Computed values

a (101̄0)-oriented NiAs-type CrSb surface (7.0 Å thick film) was studied in PBE, where its nearest-neighbor distance averaged over all atoms equals 2.715 angstrom, its slab thickness between the outermost nuclei equals 5.750 angstrom and its shortest interatomic distance d_min equals 2.710 angstrom.
a (010)-oriented ordered In₀.₇₅Ga₀.₂₅N surface (No. 8) (5.2 Å thick film) was studied in PBEsol+D3(BJ), where its conduction band minimum below the vacuum level equals 4.64 eV.
Within WC, a (110) film of InLiO (about 9 Å thick (on the ordered crystal's own axes), with Tl for the outermost In) is found to have a DOS near EF (about ±0.2 eV) of 0.213 states/eV per atom.
The point defect In(Al)× in AlCdInO₄ (No. 160) (28-atom supercell, referenced to the pure elements) was studied in SevenNet-l3i5 (machine-learned potential), where its ΔEf equals 3.66 eV.
A sheet of alpha-SnSe (Pnma) (2 layers) was studied in LDA, where its conduction band minimum below the vacuum level equals 3.79 eV. Measurements on SnSe (orthorhombic (GeS-type, Pnma)) find an electron affinity of 4.03 eV ((100) face, photoemission plus optical absorption).
Within PBE, NNaO₂ (No. 44) is found to have a computed direct band gap of 2.574 eV. When it is measured, the optical gap is 3.22 eV (77 K, optical absorption onset).
Within PBE, a (010)-oriented Ba₃P₄ surface (No. 43) (18.3 Å thick film) is found to have a computed direct band gap of 0.451 eV.
a (010)-oriented CoFe₃ surface (No. 65) (4.0 Å thick film) was studied in PBEsol (remark: doubtful: it includes the strain energy of another functional's geometry), where its specific surface energy equals 3.31 J m⁻².
The point defect In(Ge) in ordered Si₀.₈₇₅Ge₀.₁₂₅ (No. 8) (1/4 substitution) was studied in PBE (remark: doubtful), where its total spin moment ms of the cell equals 0.089 Bohr magnetons and its maximum local spin moment equals 0.010 Bohr magnetons.
The (11-20) surface of Cs2O (R-3m) (4.2 Å film) was studied in HSE06@PBE, where its computed bandgap equals 1.95 eV. Experimentally, Cs2O (R-3m) has a band gap of 2.0 eV (n-type).
Co (No. 229) was studied in MACE-MPA-0 (machine-learned potential), where its mean atomic volume equals 11.1 A^3/atom. In experiments on Co (Fm-3m), the volume is 11.13 Å³/atom (291 K, diffraction).
a (001)-oriented I₅La₃Si surface (No. 2) (9.1 Å thick film) was studied in HSE06, where its conduction band minimum below the vacuum level equals 3.24 eV.